First-principles data

Crystal, Space group, System, Theory, Remark, Computed VBM–CBM gap [eV], observed
monoclinic Cd2Li4SiGeO8, Pm, -, HSE06@PBE, -, 4.3, -
iron, -, "slab cut parallel to the (0001) plane, ~10 Å thick, outermost Fe replaced by Ni", PBE, doubtful, 0.0, -
gallium antimonide-I, -, -, PBE0, -, 1.5, "band gap = 0.8 eV (80 K, optical absorption edge)"
monoclinic AlPN2, C2/m, "2D form, layer number N = 1", rev-vdW-DF2, -, 1.7, -
zinc-blende cadmium telluride, F-43m, -, LDA, -, 0.3, "band gap = 1.49 eV (zincblende, 298 K, direct)"
chalcopyrite SnMgAs2(1 1 0) slab, I-42d, 6.5 Å slab, PBE, -, 0.5, -
zirconium diboride, -, "slab cut parallel to the (11-20) plane, with a thickness of about 9 Å", r2SCAN+rVV10, -, 0.0, -
monoclinic arsenic telluride, C2/m, "2D form, layer number N = 1", PBE0@PBE, -, 1.7, bulk As2Te3 (C2/m): band gap = 1.0 eV (298 K)
monoclinic Sb4SeS3I4, Pm, -, PBEsol, -, 1.2, -
Sn3GeTe2S2Se4, -, 2D form, PBE, -, 0.0, -
orthorhombic TiRuO4(0 1 0) slab, Cmmm, 13.3 Å slab, PBE, -, 0.0, -
rock-salt hafnium nitride(0 0 1) slab, Fm-3m, 6.8 Å slab, LDA, -, 0.0, "bulk HfN (Fm-3m): band gap = 0 eV (a metal, no gap)"
rutile germanium dioxide, P4_2/mnm, -, HSE06@PBE, -, 3.0, band gap = 4.68 eV (rutile)
orthorhombic cesium lead bromide(0 1 0) slab, Pnma, 9.1 Å slab, PBEsol, -, 3.2, -
Mo3SeS5, -, sheet, GFN1-xTB (tight binding), -, 1.3, -
monoclinic AlAgSSe(0 1 0) slab, Cc, 12.5 Å slab, PBE0@PBE, -, 3.4, -
In2GaAlN4, Cm, "(010) surface, 6.7 Å film", HSE06@PBE, -, 1.9, -
SnSi2Ge3, I-4m2, -, HSE06@PBE, -, 0.8, -
rhombohedral sodium bismuth fluoride(11-20) slab, R-3m, 8.2 Å slab, PBEsol+D3(BJ), -, 4.0, -
monoclinic AlInO3, Cm, -, mBJ, -, 3.7, -
beta-gallium oxide, -, -, HSE06@PBE, -, 3.7, "band gap = 4.6 eV (beta, monoclinic, powder, 300 K, diffuse reflectance)"
trigonal NiCoRuGe6(11-20) slab, P3m1, 8.1 Å slab, PBE, -, 0.0, -
tetragonal MnVC, I-4m2, -, PBEsol, -, 0.0, -
monoclinic Al3Ga2Sb5, Cm, -, HSE06@PBE, -, 1.2, -